Within DFT-r2SCAN, Ga3PAsSb in P3m1, trigonal (uniaxially strained by -2% along [0001]) is found to have a unit cell dimension a of 4.085 Å, a lattice constant c of 39.14 Å, a crystal density of 5.129 g/cm3, a mean distance to the closest neighbouring atom of 2.422 Å, a smallest first-neighbour distance of gallium of 2.328 Å and a d_max from Ga to its first coordination shell of 2.619 Å.
Within DFT-r2SCAN, Bi2TeO6 in Cmce is found to have a unit cell dimension a of 5.383 Å, a lattice parameter b of 16.65 Å, a lattice constant c of 5.387 Å, a crystal density of 8.827 g/cm3 and a mean distance to the closest neighbouring atom of 2.058 Å.
Rh4Co5Ni in P-6m2, hexagonal (uniaxially strained by +3% along [11-20]) was studied in DFT-PBEsol, where its unit cell dimension a equals 2.588 Å, its lattice constant c equals 20.32 Å, its crystal density equals 10.58 g/cm3, its mean distance to the closest neighbouring atom equals 2.475 Å, its smallest first-neighbour distance of nickel equals 2.435 Å and its d_max from Ni to its first coordination shell equals 2.665 Å.
CdSnBr6 in R-3, rhombohedral was studied in DFT-r2SCAN, where its unit cell dimension a equals 6.724 Å, its lattice constant c equals 18.43 Å, its crystal density equals 4.907 g/cm3 and its mean distance to the closest neighbouring atom equals 2.660 Å.
C4H12Br4FeAs in F-43m, cubic (external pressure of 2 GPa) was studied in HSE06+D3, where its unit cell dimension a equals 10.56 Å, its crystal density equals 2.881 g/cm3, its mean distance to the closest neighbouring atom equals 1.405 Å, its smallest first-neighbour distance of hydrogen equals 1.087 Å, its d_max from H to its first coordination shell equals 1.087 Å and its volumetric strain equals -15.56 %.
In experiments on C22H19NOSe (P1), a = 6.916, b = 7.839, c = 9.235 Å (single crystal, 100 K, single-crystal X-ray diffraction, on the paper's own axes). C22H19NOSe in P1, triclinic (external pressure of 2 GPa) was studied in r2SCAN+D3(BJ), where its unit cell dimension a equals 6.670 Å, its lattice parameter b equals 7.521 Å, its lattice constant c equals 8.799 Å, its crystal density equals 1.668 g/cm3, its mean distance to the closest neighbouring atom equals 1.137 Å and its smallest first-neighbour distance of oxygen equals 1.226 Å.
Measurements on NO2 (solid, Im-3) at ambient pressure find a density of 1.979 g/cm³ (78 K). Within HSE06+D3, NO2 in P-1 (at 6 GPa) is found to have a unit cell dimension a of 3.702 Å, a lattice parameter b of 3.676 Å, a lattice constant c of 4.792 Å, a crystal density of 2.455 g/cm3, a mean distance to the closest neighbouring atom of 1.186 Å and a smallest first-neighbour distance of oxygen of 1.185 Å.
ScAl5As5Se in P1, triclinic was studied in DFT-r2SCAN, where its unit cell dimension a equals 6.514 Å, its lattice parameter b equals 6.519 Å, its lattice constant c equals 6.523 Å, its crystal density equals 4.651 g/cm3 and its mean distance to the closest neighbouring atom equals 2.601 Å.
Within DFT-r2SCAN, W2Co3Ni3 in R32, rhombohedral (+0.75% equibiaxial strain in (0001)) is found to have a unit cell dimension a of 6.750 Å, a lattice constant c of 7.135 Å, a crystal density of 12.75 g/cm3, a mean distance to the closest neighbouring atom of 2.357 Å, a smallest first-neighbour distance of cobalt of 2.305 Å and a d_max from Co to its first coordination shell of 2.546 Å.
Ti6RuBi in Pm-3, cubic (external pressure of 6 GPa) was studied in DFT-r2SCAN, where its unit cell dimension a equals 5.073 Å, its crystal density equals 7.595 g/cm3, its mean distance to the closest neighbouring atom equals 2.489 Å and its average of the 12 shortest interatomic distances from the Ru site equals 2.801 Å.
As measured, unstrained TiO1.25 (I4/m) has a = 6.594 Å (ordered tetragonal superstructure, long annealed at 700 and 400 C). Ti4O5 in I4/m, tetragonal (-1% equibiaxial strain in (001)) was studied in DFT-r2SCAN, where its unit cell dimension a equals 6.530 Å, its lattice constant c equals 4.162 Å, its crystal density equals 5.080 g/cm3, its mean distance to the closest neighbouring atom equals 2.018 Å, its smallest first-neighbour distance of titanium equals 1.987 Å and its d_max from Ti to its first coordination shell equals 2.121 Å.
Within DFT-PBEsol, Ni7Si in Fm-3m, cubic (uniaxially strained by +1.2% along [111]) is found to have a unit cell dimension a of 6.938 Å, a crystal density of 8.731 g/cm3, a mean distance to the closest neighbouring atom of 2.441 Å, a smallest first-neighbour distance of nickel of 2.441 Å, a d_max from Ni to its first coordination shell of 2.465 Å and a mean transverse normal strain of -0.294 %.
Within DFT-r2SCAN, Ti2MoGe2Si4 in C222, orthorhombic (-1.5% equibiaxial strain in (100)) is found to have a unit cell dimension a of 4.782 Å, a lattice parameter b of 8.148 Å, a lattice constant c of 6.450 Å, a crystal density of 5.937 g/cm3, a mean distance to the closest neighbouring atom of 2.516 Å and a smallest first-neighbour distance of germanium of 2.555 Å.
FeSn4 in P4/mcc, tetragonal (+1% equibiaxial strain in (001)) was studied in DFT-PBEsol, where its unit cell dimension a equals 6.174 Å, its lattice constant c equals 5.831 Å, its crystal density equals 7.930 g/cm3, its mean distance to the closest neighbouring atom equals 2.673 Å, its smallest first-neighbour distance of tin equals 2.673 Å and its d_max from Sn to its first coordination shell equals 2.673 Å.
C4H6As10 in P21/c, monoclinic (external pressure of 2 GPa) was studied in r2SCAN+D3(BJ), where its unit cell dimension a equals 3.940 Å, its lattice parameter b equals 15.07 Å, its lattice constant c equals 10.30 Å, its crystal density equals 4.365 g/cm3, its mean distance to the closest neighbouring atom equals 1.695 Å and its smallest first-neighbour distance of arsenic equals 1.510 Å.
As measured, C12H14N4O2 (P21/c) has a = 8.165, b = 8.7 Å (288 K, X-ray diffraction, on the paper's own axes). Within HSE06+D3, C12H14N4O2 in P21/c (at 6 GPa) is found to have a unit cell dimension a of 7.860 Å, a lattice parameter b of 7.711 Å, a lattice constant c of 8.727 Å, a crystal density of 1.792 g/cm3, a mean distance to the closest neighbouring atom of 1.146 Å and a smallest first-neighbour distance of carbon of 1.074 Å.